## Nb5Fe(100) surface (space group Cmmm), slab thickness = 6.8 Å
GGA-PBEsol results
DOS near EF (about ±0.2 eV): 1.195 states/eV per atom
spin polarization around the Fermi energy: -6.19 %
maximum local spin moment: 1.701 μB

## ZnGa4As4S (space group R3m)
r²SCAN results
direction-averaged hole mass mh (harmonic mean): 0.164 m₀

## Cs2KIrH6 (space group Fm-3m), neutral Cs vacancy, 40-atom cell, from the pure elements
r²SCAN results
formation enthalpy: 3.1 eV

## Y8InSn5 (space group I-4), Y_Sn⁰ defect (site 2 of 2), 28-site supercell, all Δμ = 0 relative to the elemental phases
HSE results
remark: doubtful: it includes the strain energy of another functional's geometry
formation enthalpy: 3.7 eV

## WIr2In (space group P4/mmm), (110) surface, 16.1 Å film
LDA results
computed bandgap: 0.0 eV

## D03 Fe3Ge
r²SCAN results
maximum local spin moment: 2.696 μB
observed: Fe3Ge (Pm-3m): ordered moment = 2.2 μB (for Fe, magnetization and Mossbauer spectroscopy)

## Pd3AgCu2 (space group P-3m1)
r2SCAN+SOC results
remark: doubtful: it includes the strain energy of another functional's geometry
enthalpy of formation: -0.1 eV/atom

## InGa2AlP4(11-20) surface (space group P3m1), slab thickness = 7.8 Å
r²SCAN results
surface energy γ: 0.7 J m-2

## ZrFeNi4 (space group F-43m), Pt_Ni defect, 1 in every 16 substituted
r2SCAN+rVV10 results
substitutional energy: -0.6 eV

## MgAl10O16 (space group R3m), N_O defect (site 1 of 8), 1 in every 16 substituted
GGA-PBEsol results
total magnetic moment per cell: 0.999 μB
maximum local spin moment: 0.402 μB

## RbKPdC2 (space group P3m1), B_C defect (site 2 of 2), 1 in every 12 substituted
HLE17 results
remark: doubtful
total magnetic moment per cell: 1 μB
maximum local spin moment: 0.243 μB

## BaOsCoO6(11-20) surface (space group P312), slab thickness = 10.2 Å
r2SCAN+rVV10 results
E_vac − E_CBM: 5.2 eV

## Ti4AlSiN2 (space group P-6m2), (11-20) surface, 7.4 Å film
LDA results
DOS near EF (about ±0.2 eV): 0.641 states/eV per atom

## LiAgGa2S4 (space group I-4)
GGA-PBEsol results
computed bandgap: 2.0 eV

## PdAsO4(110) surface (space group I41md), slab thickness = 4.6 Å
SevenNet-0 (machine-learned potential) results
surface energy γ: 0.3 J m-2

## IrNiCu2Al4 (space group Cmm2), Ir_Cu⁰ defect, 32-site supercell, all Δμ = 0 relative to the elemental phases
r²SCAN results
formation enthalpy: -1.5 eV

## nickel diselenide, 2D slab
r²SCAN results
computed maximum gap around the Fermi energy: 0.251 eV
computed ε(lowest unoccupied) − ε(highest occupied): 0.251 eV

## Mo3VSe8 (space group Pmm2), S_Se defect (site 2 of 4), with 6.25% sulfur
HSE03 results
DOS near EF (about ±0.4 eV): 0.269 states/eV per atom

## SrAs (space group P-6m2)
r²SCAN results
unit-cell parameter a: 4.856 Å
c-axis length: 6.093 Å

## YTaN2O (space group Pmc21), Zr_Y defect (next to 6 N and 2 O), 1 in every 8 substituted
HSE results
computed maximum gap around the Fermi energy: 2.345 eV
computed ε(lowest unoccupied) − ε(highest occupied): 0.000 eV
observed: undoped YTaN2O (alloy, Pnma): band gap = 2.1 eV (diffuse reflectance)

## Ti3Al2 (space group R-3m), Nb_Ti defect (next to 7 Al and 7 Ti), 1 in every 21 substituted
GGA-PBEsol results
DOS near EF (about ±0.4 eV): 0.943 states/eV per atom
spin polarization around the Fermi energy: -1.25 %
total magnetic moment per cell: 5.306 μB
maximum local spin moment: 0.416 μB

## Mg4Pd2GaAl (space group P-6m2)
GGA-PBEsol results
stiffness matrix element C33: 116.6 GPa
stiffness matrix element C44: 45.66 GPa
Poisson's ratio (Voigt–Reuss–Hill average): 0.274
polycrystalline P-wave velocity: 5.401 km/s
polycrystalline transverse sound velocity: 3.015 km/s
Debye characteristic temperature from elastic data: 382.9 K

## MgPbS2(11-20) surface (space group R-3m), slab thickness = 7.8 Å
N12 results
IP: 5.0 eV

## Sr2Rh4Sn3Bi (space group P-4m2), v_Sn⁰ defect (4-fold site), cell size N_atoms = 30
GGA-PBEsol results
DOS near EF (about ±0.4 eV): 0.609 states/eV per atom

## ZrPdNiSn (space group F-43m), v_Sn⁰ defect, cell size N_atoms = 32
r²SCAN results
average outward displacement of the defect's nearest neighbors: -0.468 Å
largest displacement of a host atom: 1.036 Å

## 1T-tantalum(IV) sulfide (space group P-3m1), 2D slab, 2L
rev-vdW-DF2 results
energy of cleavage: 0.4 J m-2

## BaRh2In9 (space group P6/mmm), Pd_Rh defect, 1 in every 4 substituted
r²SCAN results
DOS near EF (about ±0.4 eV): 0.308 states/eV per atom

## Cs2Rb2TeSe (space group Imma)
r2SCAN+D3(BJ) results
remark: doubtful: it includes the strain energy of another functional's geometry
enthalpy of formation: -1.2 eV/atom

## Sc4Zn (space group I4/mmm), (101) surface, 6.4 Å film
rev-vdW-DF2 results
WF: 3.1 eV

## Ta3Nb3Mo2 (space group R-3m)
PET-OMat-S (machine-learned potential) results
atomic volume: 18 Å3/atom

## CoNi2(001) surface (space group Immm), slab thickness = 14.7 Å
MACE-MPA-0 (machine-learned potential) results
surface energy γ: 2.7 J m-2

## BaSr2Sc2O6 (space group I4/mmm), Bi_Sr defect, 1 in every 6 substituted
LDA results
remark: doubtful: it includes the strain energy of another functional's geometry
substitutional energy: 5.5 eV